Calculated properties

| compound | space group | case | measured | method | remark | result |
|---|---|---|---|---|---|---|
| Mg2ZnO3 | #164 | +1% biaxial strain in the (11-20) plane, other dimensions held | - | PBEsol | without LO-TO splitting | highest Γ-point phonon frequency 602 cm-1 |
| SnGe7Se8 | Cm | - | - | GLLB-SC | - | calculated smallest valence-to-conduction band gap at the same k-point 1.486 eV |
| ZrPtSi | #216 | -1.5% biaxial strain in the (001) plane, other dimensions held | - | LDA (VWN) | - | calculated smallest valence-to-conduction band gap at the same k-point 1.819 eV |
| SnSi6C7 | #160 | - | - | GFN1-xTB (tight binding) | - | me* 0.76 mₑ |
| HgAs2O6 | P-31m | +2.25% biaxial strain in the (0001) plane | unstrained HgAs2O6 (P-31m): volume 11.28 Å³/atom (293 K, diffraction) | r²SCAN+rVV10 | - | volume per atom 11.7 Å^3/atom |
| ordered Si0.5Sn0.5 | #225 | - | - | r2SCAN | doubtful: it includes the strain energy of another functional's geometry | formation energy 0.44 eV atom⁻¹ |
| tungsten (W) | #225 | - | - | PBEsol | - | electronic density of states near the Fermi level (within about 0.2 eV) 1.255 states/eV per atom; mean Fermi velocity ⟨vF⟩ 4.856 10⁵ m/s |
| Mg2AlGa3O8 | #166 | - | - | PBEsol | - | density 4.791 g/cc; average nearest-neighbor distance ⟨dNN⟩ 1.954 Å; lattice parameter a 5.888 Å; lattice parameter c 14.30 Å; average Al-site bond length (6 nearest neighbors) 1.938 Å |